First-principles data

WReSe4 [P2_1/m, #11] (P = 2 GPa) was studied in PBE+D3(BJ), where its volume equals 19.5 Å³ per atom.
Within SevenNet-l3i5 (machine-learned potential), CeAgSb2 [P4/nmm] is found to have a volume of 25.5 Å³ per atom. In experiments on it, the volume is 25.53 Å³/atom (diffraction).
Co4B3 [C2/c, #15] (P = 7.5 GPa) was studied in CHGNet 0.3.0 (machine-learned potential), where its volume equals 8.1 Å³ per atom.
Within PBE+U, KCuCoF5 [Imma] is found to have a volume of 14.9 Å³ per atom.